Ba5SiO4Cl6 (C2/c): theory against experiment

Volume. Calculations give 24.37 Å³/atom with r²SCAN+rVV10 and 24.97 Å³/atom with r2SCAN. In the lab it is 24.78 Å³/atom (diffraction).